Calculated properties

At the r2SCAN+D4 level, CuSi2O5 (Cmc21) shows a calculated bandgap of 1.6 eV.

At the r2SCAN+D4 level, La2GeBr2 (No. 166) shows a theoretical density of 4.98 g/cm3 and an energy above the convex hull of competing phases of -10 meV/atom.

According to HSE, WSeS (No. 62) has a calculated bandgap of 1.6 eV. Experimentally, WSeS (P3m1) has an optical gap of 1.9 eV (film, 1 layer, 0 K, photoluminescence).

According to r2SCAN+rVV10, Sc(SO4)Cl (No. 62) has a net spin moment of 0.0 μ_B/atom.